Rb2KScF6 (I4/m): theory against experiment

### Volume
| source | value | notes |
|---|---|---|
| SevenNet-l3i5 (machine-learned potential) | 19.1 Å³/atom | calculated |
| r²SCAN | 18.15 Å³/atom | calculated |
| PBEsol | 17.99 Å³/atom | calculated |
| PBE | 19.15 Å³/atom | calculated |
| LDA | 16.66 Å³/atom | calculated |
| lab | 18.27 Å³/atom | 240 K, diffraction |